formula, space group, system, theory, remark, volume [Å3/atom], experiment
HfTaGaC, P-3m1, +0.5% (11-20) biaxial strain, DFT-r2SCAN, -, 15, -
YZr4O9, P1, at 2.5 GPa, PET-OMat-S (machine-learned potential), -, 12, -
Ca2Zn2S3Se, Pm, -, DFT-PBEsol, -, 24, -
Cd3S2Se, Imm2, -, Stillinger-Weber (force field), -, 26, -
Fe6ZnGe, P4/mmm, -, r2SCAN+rVV10, -, 12, -
MgO, P3m1, -, r2SCAN+D3(BJ)-ATM, -, 12, "MgO (Fm-3m): volume 9.28 Å³/atom (77 K, diffraction)"
Cu3In4, R-3m, -, MACE-MPA-0 (machine-learned potential), -, 20, -
Ir4P4Te3S, R3, -1.5% (0001) biaxial strain, DFT-HSE06, -, 17, -
Sr2ZnO3, Immm, -, DFT-HSE06, -, 15, -
Pb6SnS7, R-3m, -, DFT-HSE06, -, 26, -
ZrAuPb, P-6m2, -, PET-OMAD-S (machine-learned potential), -, 21, -
RbAgSe, P4/nmm, -, DFT-r2SCAN, -, 28, -
LaCoAl5, P4/mmm, external pressure of 4.5 GPa, DFT-PBEsol, -, 17, -
TaNO, I41md, -, BEEF-vdW, -, 13, TaNO (P21/c): volume 10.76 Å³/atom (diffraction)
Ni3V2O8, Cmce, -, DFT-HSE06, -, 11, volume 10.65 Å³/atom (diffraction)
cubic BaOsO3, -, external pressure of 16 GPa, r2SCAN+SOC, -, 12, -
Mg5SSe4, I4/mmm, -0.75% biaxial strain in the (001) plane, BEEF-vdW, -, 20, -
SrCaMg3Ga, R3m, -, DFT-r2SCAN, -, 27, -
NaTlFe2O4, C2, -, DFT-r2SCAN, doubtful: it relaxed to a cell whose proportions differ from the given one's by over 8%, 18, -
Pt2CuZn, Cmmm, -, DFT-HSE06, -, 14, -
Ca2HfS4, I4/mmm, -, DFT-PBEsol, -, 24, -
HfNb5C3N3, P3m1, -, r2SCAN+SOC, -, 11, -
KSrP, F-43m, -, rSCAN, -, 34, -
GaGeTe, C2/m, +0.75% uniaxial strain along [100], r2SCAN+rVV10, -, 28, -